First-principles data

D019 Ni₃Zr; DFT (PBE); mean density of states in a window of roughly ±0.2 eV centred on EF 0.269 states/eV per atom
WMoCAl in P3m1; r2SCAN meta-GGA; mean density of states in a window of roughly ±0.2 eV centred on EF 0.581 states/eV per atom; average Fermi velocity 3.526 10⁵ m/s; free-carrier plasma energy averaged over all directions 4.226 eV; ħω_p,ab 4.756 eV; intraband plasma frequency ωp (E ∥ c) 2.887 eV; direction-averaged ρλ 11.34 10⁻¹⁶ Ω m²
diamond cubic Si, under 3 GPa; DFT (PBEsol); average ε∞ 13.27; Tr(κL)/3 at 300 K 126.4 W/m·K; mean κ_lat of the monoisotopic crystal at T = 300 K 133.3 W/m·K; n_avg (long-wavelength limit, mean over directions) 3.643; birefringence Δn (ne − no) 0.000 [experiment: Si (Fd-3m) at ambient pressure: thermal conductivity = 149 W/(m K) (from heat flux at 100 K/cm gradient), refractive index = 3.42 (mid-infrared); Si (diamond, Fd-3m) at ambient pressure: electronic permittivity = 12]
face-centered cubic Pt, shear strain of +2.4% between the [110] and [001] directions; r2SCAN meta-GGA; bulk resistivity at room temperature 10.2 μΩ-cm [experiment: unstrained Pt (cubic, Fm-3m): resistivity = 10.5 μΩ cm (293 K)]
YScGaN₃ in P3m1; DFT (PBEsol); εs 50.0
Ag in Fm-3m, at 5 GPa; DFT (PBEsol); mean atomic volume 16.0 Å³/atom [experiment: Ag (Fm-3m) at ambient pressure: volume = 17.06 Å³/atom (diffraction)]
CdCl₂ in R3̄m, under 1.5 GPa; PBE+D3; mean atomic volume 23.8 Å³/atom [experiment: CdCl2 (R-3m) at ambient pressure: volume = 24.94 Å³/atom (diffraction)]
LiI in Fm3̄m, biaxially strained by -0.75% in the (001) plane; CHGNet 0.3.0+D3(BJ) (machine-learned potential); mean atomic volume 24.7 Å³/atom [experiment: unstrained LiI (Fm-3m): volume = 27.00 Å³/atom (diffraction)]
CaGaSiH in P3m1; DFT (PBEsol); C44 41.13 GPa; ν_VRH 0.196; polycrystalline longitudinal sound velocity 5.840 km s⁻¹; polycrystalline transverse sound velocity 3.592 km s⁻¹; Debye temperature derived from elastic moduli 464.1 K
tetragonal BaO₂ in I4/mmm; r2SCAN meta-GGA; lowest zone-centre optic mode frequency (negative when imaginary) 169.1 1/cm
SrGaGeH in P3m1; DFT (PBEsol); cell parameter a 4.198 Å; unit-cell parameter c 4.856 Å; ρ 5.176 g cm⁻³; mean distance to the closest neighbouring atom 2.110 Å; shortest H–neighbor distance in the first coordination shell 1.746 Å; largest H–ligand distance in the first coordination shell 1.746 Å
diamond (C), under 10 GPa; r2SCAN meta-GGA; mean atomic volume 5.5 Å³/atom [experiment: C (Fd-3m) at ambient pressure: volume = 5.67 Å³/atom (diffraction)]
HfNbC₂ in I4₁/amd; r2SCAN meta-GGA; lowest zone-centre optic mode frequency (negative when imaginary) 171.9 1/cm
HgCdS₂ in R3m; DFT-LDA; mean atomic volume 24.2 Å³/atom
B2 CoAl in Pm3̄m; r2SCAN meta-GGA; mean atomic volume 11.3 Å³/atom
LiCd₂P₂ in I4/mmm; r2SCAN meta-GGA; mean density of states in a window of roughly ±0.2 eV centred on EF 0.377 states/eV per atom; free-carrier plasma energy averaged over all directions 4.343 eV; ħω_p,ab 2.277 eV; intraband plasma frequency ωp (E ∥ c) 6.799 eV; direction-averaged ρλ 17.95 10⁻¹⁶ Ω m²; ρλ figure of merit for basal-plane transport 64.74 10⁻¹⁶ Ω m²
RuIr in P4/mmm; MACE-MPA-0 (machine-learned potential); mean atomic volume 14.2 Å³/atom
Ga₃AlSb₄ in R3m; DFT (PBEsol); bulk elastic modulus 52 GPa
cubic KTaO₃, under 4 GPa; DFT (PBEsol); cell parameter a 3.965 Å; ρ 7.139 g cm⁻³; mean distance to the closest neighbouring atom 2.147 Å; shortest O–neighbor distance in the first coordination shell 1.983 Å; largest O–ligand distance in the first coordination shell 1.983 Å; (V − V0)/V0 -1.860 % [experiment: KTaO3 (cubic perovskite, Pm-3m) at ambient pressure: density = 7.022 g/cm³ (calculated from crystal structure); KTaO3 (cubic, Pm-3m) at ambient pressure: a = 3.98 Å]
Al2BAs3 in I-4m2, -1.5% biaxial strain in the (110) plane, other dimensions held; DFT-LDA; calculated lowest direct band-gap energy E_dir 0.707 eV
TiAgIrAl in F4̄3m; PET-OMAD-S (machine-learned potential); mean atomic volume 14.9 Å³/atom
In₂GaAs₂Sb in I4̄m2; r2SCAN meta-GGA; mean atomic volume 28.6 Å³/atom
SbGaNAs in Pmm2; MACE-MPA-0 (machine-learned potential) (remark: doubtful: it relaxed to a cell whose proportions differ from the given one's by over 8%); ΔHf 0.19 eV atom⁻¹
Li₂CuSn in F4̄3m; PET-OMAD-S (machine-learned potential); mean atomic volume 15.0 Å³/atom [experiment: volume = 15.49 Å³/atom (diffraction)]